Y5CS5 [C2/m] | r2SCAN | average volume per atom: 22.1 A^3/atom
NaSr$_4$B$_3$N$_6$ [Im$\bar{3}$m] | HSE06 | average volume per atom: 15.3 A^3/atom [experiment: volume = 15.48 Å³/atom (diffraction)]
Li$_3$Ba$_3$SbBi$_2$ [P$\bar{6}$2m] | HSE06 | average volume per atom: 33.2 A^3/atom
MoAl [P4/nmm] | PBEsol | average volume per atom: 15.0 A^3/atom
Ta$_5$W$_3$ [R32] | r2SCAN | average volume per atom: 17.6 A^3/atom
NiAu$_5$In$_4$ [C2/m] | MACE-MPA-0 (machine-learned potential) | average volume per atom: 21.2 A^3/atom
Sc$_4$Ni$_6$SiGe [P$\bar{3}$m1] | PET-OMat-S (machine-learned potential) | average volume per atom: 14.1 A^3/atom
InGa$_3$As$_4$ [Amm2] | PBEsol | average volume per atom: 25.4 A^3/atom